{"formula": "Y2Tl2TeS3", "sg": "Cm, #8", "xc": "GGA-PBEsol", "mean electron effective mass [electron masses]": 1.07}
{"formula": "rocksalt zirconium(III) nitride", "sg": "Fm-3m, #225", "case": "-1.2% uniaxial strain along [001]", "xc": "PET-OMat-S (machine-learned potential)", "volume [Å³ per atom]": 12.0, "expt.": "unstrained ZrN (Fm-3m): volume = 11.99 Å³/atom (diffraction)"}
{"formula": "Rb3TaTeSePo2", "sg": "Cm, #8", "xc": "WC", "volume [Å³ per atom]": 40.8}
{"formula": "D019 Fe3Ga", "case": "+1.6% uniaxial strain along [0001]", "xc": "HISS", "remark": "doubtful", "lowest optical phonon at the zone centre (negative if imaginary) [cm⁻¹]": -476.3}
{"formula": "ordered Sc0.75In0.25N", "sg": "P4/mmm, #123", "xc": "r²SCAN", "volume [Å³ per atom]": 11.8}
{"formula": "KLuTe2", "sg": "R-3m", "xc": "r²SCAN", "mean electronic relative permittivity": 5.909, "long-wavelength refractive index (mean over directions)": 2.431}
{"formula": "ordered Cd0.75Zn0.25O", "sg": "P-43m, #215", "case": "+1% biaxial strain in the (110) plane, other dimensions held", "xc": "GGA-PBEsol", "remark": "without LO-TO splitting", "highest zone-center phonon frequency [cm⁻¹]": 477}
{"formula": "Be2CuInS4", "sg": "I-42m, #121", "case": "on the lattice of Be2CuGaS4", "xc": "M06-SX", "calculated smallest direct gap [eV]": 3.496}
{"formula": "CsRbNa2S2", "sg": "P4mm, #99", "xc": "GGA-PBEsol", "mean electron effective mass [electron masses]": 0.28}
{"formula": "LaScGeO5", "sg": "C2/c, #15", "xc": "GGA-PBEsol", "static dielectric constant": 24.3}
{"formula": "KMgBi", "sg": "P4/nmm, #129", "case": "at 4 GPa", "xc": "r²SCAN", "lowest optical phonon at the zone centre (negative if imaginary) [cm⁻¹]": 61.52, "mean lattice thermal conductivity at 300 K [W/(m K)]": 6.259, "lattice thermal conductivity across the c axis at 300 K [W/(m K)]": 7.919, "lattice thermal conductivity along the c axis at 300 K [W/(m K)]": 2.940, "mean lattice thermal conductivity at 300 K with a single isotope of each element [W/(m K)]": 6.389, "expt.": "KMgBi (P4/nmm) at ambient pressure: thermal conductivity = 0.929 W/(m K) (single crystal, along c, 300 K, steady-state heater and sink), thermal conductivity = 3.4 W/(m K) (single crystal, in the basal plane, 300 K, steady-state heater and sink)"}
{"formula": "AgCuSc2S4", "sg": "I-42m, #121", "xc": "r2SCAN+D3(BJ)", "mean electronic relative permittivity": 6.825, "long-wavelength refractive index (mean over directions)": 2.612}
{"formula": "NaSc2BiO6", "sg": "R3, #146", "case": "at 16 GPa", "xc": "optPBE-vdW", "lowest optical phonon at the zone centre (negative if imaginary) [cm⁻¹]": 162.8}
{"formula": "Ti3Pt3Ge2Sn", "sg": "I-4m2, #119", "xc": "PET-OMAD-S (machine-learned potential)", "bulk modulus [GPa]": 151}
{"formula": "Rh2In2Sn", "sg": "P-3m1, #164", "case": "+3% biaxial strain in the (0001) plane, other dimensions held", "xc": "HSEsol", "remark": "without LO-TO splitting", "highest zone-center phonon frequency [cm⁻¹]": 190}
{"formula": "cobalt monoboride", "sg": "Cmcm, #63", "case": "+2.25% shear strain between [010] and [100]", "xc": "LDA", "density of states within about 0.2 eV of the Fermi level [states/eV per atom]": 0.353, "mean Fermi velocity [10⁵ m/s]": 3.207}
{"formula": "Hf3SSe2Te3", "sg": "P3m1, #156", "case": "-4.5% biaxial strain in the (0001) plane, other dimensions held", "xc": "r2SCAN+D3(BJ)", "lowest optical phonon at the zone centre (negative if imaginary) [cm⁻¹]": 21.20}
{"formula": "Al5As3Se3", "sg": "Pmm2, #25", "xc": "r²SCAN", "volume [Å³ per atom]": 24.1}
{"formula": "HgMg3Se3Te", "sg": "P3m1", "case": "-2.4% biaxial strain in the (11-20) plane", "xc": "r²SCAN", "energy relative to the unstrained cell [meV/atom]": 6.238, "mean in-plane stress, positive in tension [GPa]": -1.388}
{"formula": "TaVSi2As2", "sg": "P4mm", "xc": "PET-OMat-S (machine-learned potential)", "remark": "without LO-TO splitting", "highest zone-center phonon frequency [cm⁻¹]": 422}
{"formula": "NaAgPtH6", "sg": "P312, #149", "xc": "SevenNet-0 (machine-learned potential)", "lowest optical phonon at the zone centre (negative if imaginary) [cm⁻¹]": -136.1}
{"formula": "Ti2Ag", "sg": "I4/mmm, #139", "xc": "r²SCAN", "lattice constant a [Å]": 2.930, "lattice constant c [Å]": 11.94, "density [g/cm³]": 6.600, "mean distance to the nearest neighbour [Å]": 2.830, "expt.": "a = 2.95 Å (MoSi2 type (C11b))"}
{"formula": "titanium orthosilicate", "sg": "Cmmm, #65", "xc": "rigid-ion Morse (force field)", "shear modulus (Hill average) [GPa]": 128.8, "Young's modulus (Hill average) [GPa]": 333.0, "Poisson's ratio (Hill average)": 0.293, "longitudinal speed of sound in a polycrystal [km/s]": 10.31, "transverse speed of sound in a polycrystal [km/s]": 5.581, "elastic Debye temperature [K]": 879.6}
{"formula": "BaSrAuAs", "sg": "F-43m, #216", "case": "on the lattice of BaSrAuSb", "xc": "r²SCAN", "calculated smallest direct gap [eV]": 1.186}
{"formula": "AgCuTlInTe4", "sg": "I-4", "xc": "WC", "remark": "doubtful: it includes the strain energy of another functional's geometry", "formation energy [eV per atom]": -0.12}
{"formula": "CuPt-ordered Ga0.5Al0.5As", "case": "+1.5% biaxial strain in the (0001) plane", "xc": "HSE", "calculated band gap [eV]": 1.40}
{"formula": "Ti2TaAl", "sg": "Fm-3m, #225", "xc": "r²SCAN", "volume [Å³ per atom]": 16.7}
{"formula": "Rb2ZnCl2Br2", "sg": "I4/mmm, #139", "xc": "HISS", "remark": "doubtful", "hole mass (harmonic mean over directions) [m_e]": 2.424}
{"formula": "WTi5", "sg": "R32, #155", "xc": "LDA", "density of states within about 0.2 eV of the Fermi level [states/eV per atom]": 1.245}
{"formula": "Mg2Au3Sb", "sg": "P-3m1, #164", "xc": "HISS+SOC", "density of states within about 0.2 eV of the Fermi level [states/eV per atom]": 0.218}
{"formula": "LiCuSe", "sg": "F-43m, #216", "xc": "GGA-PBEsol", "mean electron effective mass [electron masses]": 0.08}
{"formula": "Rb3InP2", "sg": "Ibam, #72", "xc": "r²SCAN", "volume [Å³ per atom]": 34.7}